Task: estimate the r²SCAN result for K₂EuCdBiSb (I2₁2₁2₁).
Answer: computed bandgap 0.00 eV

Q: What does WC give for L12 PtCu₃?
A: The mean density of states in a window of roughly ±0.2 eV centred on E_F is 0.486 states/eV per atom and the avg. Fermi velocity v_F is 5.558 10⁵ m/s.

Q: What does PBEsol give for Pt₅Ga (Cmmm)?
A: The formation energy is -0.29 eV per atom.

Task: estimate the DD-r2SCANH result for Li₂Mg₂TlGaO₆ (C2) (biaxially strained by +0.75% in the (001) plane).
Answer: computed E_g^dir 4.554 eV

Task: estimate the PBE0-1/3 result for Ba₂Zn₂AsSbF₂ (P4mm) (-0.5% uniaxial deformation along [100]).
Answer: computed bandgap 1.69 eV

Task: estimate the rev-vdW-DF2 result for ScGeSe₃ (Cmc2₁) (biaxially strained by +0.5% in the (010) plane).
Answer: mean density of states in a window of roughly ±0.2 eV centred on E_F 0.277 states/eV per atom

Q: What does r²SCAN give for Ba₂PdO₄ (Cmmm)?
A: The hole effective mass (harmonic mean over directions) is 1.183 m₀.

When unstrained AlN (P63mc) is measured, the volume is 10.43 Å³/atom (diffraction).
Q: What does MEAM (force field) give for aluminium nitride (Fm3̄m) (biaxially strained by +1.2% in the (001) plane)?
A: The cell volume per atom is 8.7 Å³/atom.

Task: estimate the HSE06 result for Hf₂ZrGa₃ (Cmmm) (biaxially strained by +1.5% in the (001) plane).
Answer: computed bandgap 0.00 eV

Task: estimate the LDA result for Bi₂S₂Se (Immm).
Answer: computed bandgap 0.64 eV

Q: What does PET-OMat-S (machine-learned potential) give for Ru₂PtGa₄ (I4/mmm)?
A: The cell volume per atom is 15.8 Å³/atom.

Q: What does MACE-MPA-0 (machine-learned potential) give for Ba₂TaSnO₆ (P4/mmm) (-0.75% uniaxial deformation along [110])?
A: The lowest optical-branch frequency at the BZ center (negative for an imaginary mode) is -38.25 cm^-1.

Task: estimate the PBEsol result for scandium oxysulphide (P3̄m1) (-1.5% uniaxial deformation along [0001]) (remark: without LO-TO splitting).
Answer: highest phonon wavenumber at q = 0 (without LO–TO splitting) 509 cm^-1

Task: estimate the HSE06 result for Ca₃Al₂As₄ (C2/c) (remark: without LO-TO splitting).
Answer: highest phonon wavenumber at q = 0 (without LO–TO splitting) 371 cm^-1

Task: estimate the PBEsol result for Zn6SSeTe4 (P3m1).
Answer: elastic modulus C13 31.73 GPa, elastic modulus C33 108.8 GPa, elastic modulus C44 20.67 GPa, Poisson's ratio (Hill) 0.303, v_L (polycrystal) 3.996 km s⁻¹ and speed of sound (shear waves, polycrystal) 2.123 km s⁻¹

Q: What does MACE-MPA-0 (machine-learned potential) give for BaAu3Ag2 (P6/mmm) (remark: without LO-TO splitting)?
A: The highest phonon wavenumber at q = 0 (without LO–TO splitting) is 156 cm^-1.

Measurements on Ni3Sn (MgCd3 type, P63/mmc) find a formation enthalpy of -24.6 kcal/mol (298 K).
Task: estimate the r²SCAN result for L12 Ni3Sn (Pm-3m).
Answer: formation energy -0.13 eV per atom

Q: What does PBEsol give for Pt₅InGa (P4/mmm)?
A: The cell volume per atom is 16.1 Å³/atom.

Q: What does HSE06 give for ZrNbCGa (P3̄m1)?
A: The mean density of states in a window of roughly ±0.2 eV centred on E_F is 0.231 states/eV per atom.

Task: estimate the PBEsol0 result for Sr₄SnSe₅ (R3̄m).
Answer: cell volume per atom 29.3 Å³/atom

Q: What does HSE06 give for AuAgCu (I4mm)?
A: The mean density of states in a window of roughly ±0.2 eV centred on E_F is 0.201 states/eV per atom and the avg. Fermi velocity v_F is 13.38 10⁵ m/s.

Q: What does optB86b-vdW give for PtPdSi (P4/nmm)?
A: The computed bandgap is 0.00 eV.

Task: estimate the HSE06 result for BaLaNO (R3m).
Answer: computed E_g^dir 1.930 eV

Q: What does HSE06 give for Hf₄NiGe (I422) (remark: doubtful: the average over energy may be far from the value at the Fermi level itself, and can even change the other way)?
A: The mean density of states in a window of roughly ±0.2 eV centred on E_F is 0.826 states/eV per atom.

Task: estimate the HSE12s result for BaMgAg₂V₂O₈ (P3̄) (+2.25% strain along [11̄00], no Poisson relaxation).
Answer: computed bandgap 4.63 eV

Q: What does r²SCAN give for ZnCdSe₂ (Cm)?
A: The maximum zone-centre phonon frequency ω_max of the modelled cell is 207.5 cm^-1.

Q: What does PET-MAD-S 1.6 (machine-learned potential) give for SrSn2 (P-3m1)?
A: The B_0 is 38 GPa.

Q: What does r²SCAN give for LaSc₂Ga₃ (P4/mmm) (biaxially strained by +1.6% in the (001) plane)?
A: The mean density of states in a window of roughly ±0.2 eV centred on E_F is 0.472 states/eV per atom, the energy relative to the unstrained structure is 3.545 meV per atom and the direction-averaged in-plane stress σ_ip (positive for tension) is 1.583 GPa.

Task: estimate the PBEsol result for K₂CuIrH₆ (P3̄m1) (biaxially strained by +0.5% in the (0001) plane) (remark: without LO-TO splitting).
Answer: highest phonon wavenumber at q = 0 (without LO–TO splitting) 1953 cm^-1

Task: estimate the LDA result for Cu2SnTe3 (Cm).
Answer: mean density of states in a window of roughly ±0.4 eV centred on E_F 0.216 states/eV per atom

Task: estimate the r²SCAN result for CuSbS (Pmn2₁).
Answer: formation energy -0.15 eV per atom

Task: estimate the r²SCAN result for FeSi2 (Fm-3m) (+3.6% biaxial strain in the (001) plane, other dimensions held).
Answer: mean density of states in a window of roughly ±0.2 eV centred on E_F 0.901 states/eV per atom, avg. Fermi velocity v_F 4.015 10⁵ m/s, energy relative to the unstrained structure 37.00 meV per atom and direction-averaged in-plane stress σ_ip (positive for tension) 11.98 GPa